Calculated properties

silicon(IV) oxide (SiO2) (space group I4_1/amd, no. 141), (100) surface plane, 7.0 Å thick
functional: r²SCAN
CBM depth below vacuum: 2.21 eV
measured: SiO2 (amorphous): electron affinity 0.9 eV (298 K)

HgTe6Zn5 (space group Cm, no. 8), (010) surface plane, 19.5 Å thick
functional: GGA-PBEsol
CBM depth below vacuum: 3.86 eV

ordered InSe0.5S0.5 (space group P6_3mc, no. 186), atomically thin sheet, 2-layer-thick film
functional: PBE+D3(BJ)
remark: doubtful
CBM depth below vacuum: 4.51 eV

CCsNS (space group Pnma, no. 62), (100) surface plane, 4.0 Å thick
functional: r²SCAN
CBM depth below vacuum: 1.12 eV

MoSTe, sheet
functional: GGA-PBEsol
remark: doubtful
CBM depth below vacuum: 3.36 eV

monoclinic hafnium(IV) oxide, (001) surface plane, 10.5 Å thick
functional: HSE06@PBE
CBM depth below vacuum: 2.38 eV
measured: HfO2 (phase not stated): electron affinity 2.7 eV

zinc-blende indium monophosphide (space group F-43m, no. 216), (110) surface plane, 8.4 Å thick
functional: HSE06@PBE
CBM depth below vacuum: 3.82 eV
measured: electron affinity 4.4 eV ((110) face, derived from the photoelectric threshold)

ordered SnSe0.5S1.5 (space group P-3m1, no. 164), atomically thin sheet, 1-layer slab
functional: r²SCAN+D3(BJ)
CBM depth below vacuum: 5.20 eV

ordered In0.6Al0.4P (space group R3m, no. 160), (11-20) surface plane, 4.1 Å thick
functional: GGA-PBE
CBM depth below vacuum: 3.64 eV

monoclinic ZrO2 (space group P21/c), (010) surface, 5.2 Å film
functional: GGA-PBE
CBM depth below vacuum: 1.70 eV
measured: ZrO2 (phase not stated): electron affinity 2.5 eV

CdO (space group F-43m), (110) surface, 7.2 Å film
functional: HSE
CBM depth below vacuum: 4.85 eV

3C-carborundum (space group F-43m, no. 216), (110) surface plane, hydrogen-terminated film, 9.2 Å thick
functional: r²SCAN
CBM depth below vacuum: 2.86 eV

ordered Sc0.5Al0.5N (space group R3m, no. 160), (11-20) surface plane, 6.6 Å thick
functional: BLYP
CBM depth below vacuum: 2.15 eV

Sn4Se5S3 (space group Cm), sheet, 2 layers
functional: GGA-PBE
remark: doubtful
CBM depth below vacuum: 5.37 eV

germanium(II) selenide (GeSe), atomically thin sheet
functional: GGA-PBEsol
CBM depth below vacuum: 3.37 eV

arsenious sulfide (As2S3), atomically thin sheet
functional: GGA-PBEsol
CBM depth below vacuum: 3.86 eV